Task: estimate the PET-MAD-S 1.6 (machine-learned potential) result for In5N2PAs2 [No. 44].
Answer: V/N 21.9 Å³/atom

Task: estimate the r2SCAN result for BiOF (bismuth oxide fluoride) [No. 166].
Answer: V/N 15.5 Å³/atom
Measurements on BiOF (P4/nmm) find a volume of 14.66 Å³/atom (diffraction).

Task: estimate the MACE-MPA-0 (machine-learned potential) result for Ca2CuO3 (dicalcium cuprate) [No. 71] (at a pressure of 20 GPa).
Answer: V/N 11.3 Å³/atom
When Ca2CuO3 (Immm) at ambient pressure is measured, the volume is 12.56 Å³/atom (diffraction).

Task: estimate the PBEsol result for Ba2RuHgO6 [No. 225].
Answer: V/N 14.5 Å³/atom

Q: What does MS-PBEl give for Zr4MoN4 [No. 87] (+1.5% isotropic strain within the (001) plane)?
A: The V/N is 13.1 Å³/atom.

Q: What does PBEsol give for NiAuSn8 [No. 21] (-1% isotropic strain within the (001) plane)?
A: The V/N is 23.2 Å³/atom.

Q: What does PBEsol+D3(BJ) give for 2H-zinc(II) sulfide (from an initial WZ structure)?
A: The V/N is 18.7 Å³/atom.
Measurements on ZnS (P63mc) find a volume of 19.81 Å³/atom (diffraction).

Task: estimate the SCAN+rVV10 result for TiNBr (titanium nitride bromide) [No. 166].
Answer: V/N 16.1 Å³/atom
Measurements on TiNBr (Pmmn) find a volume of 18.26 Å³/atom (diffraction).

Task: estimate the r2SCAN result for Cu2HgSnTe4 [No. 5].
Answer: V/N 30.3 Å³/atom

Task: estimate the r2SCAN result for MgBe7S5Se3 [P3m1].
Answer: V/N 16.4 Å³/atom

Task: estimate the HSE06+D3 result for C6H6N4O2 [No. 2] (+1.5% isotropic strain within the (001) plane).
Answer: V/N 9.3 Å³/atom
When unstrained C6H6N4O2 (P-1) is measured, the volume is 9.31 Å³/atom (153 K, diffraction).

Task: estimate the PBEsol result for H8As2ClF [No. 216].
Answer: V/N 11.1 Å³/atom

Task: estimate the r2SCAN result for CoNi3Sn2 [No. 164] (-3.6% isotropic strain within the (0001) plane).
Answer: V/N 12.8 Å³/atom

Q: What does MEAM (force field) give for Mn6Fe3Co2Ni [No. 8] (+0.5% isotropic strain within the (001) plane)?
A: The V/N is 11.8 Å³/atom.

Q: What does PBEsol give for Pd2Ge3 [No. 194]?
A: The V/N is 17.3 Å³/atom.

Task: estimate the PBEsol result for Ag3AsO4 (silver orthoarsenate) [No. 161] (-0.5% uniaxial deformation along [11-20]).
Answer: V/N 14.2 Å³/atom
In experiments on unstrained Ag3AsO4 (P-43n), the volume is 14.31 Å³/atom (diffraction).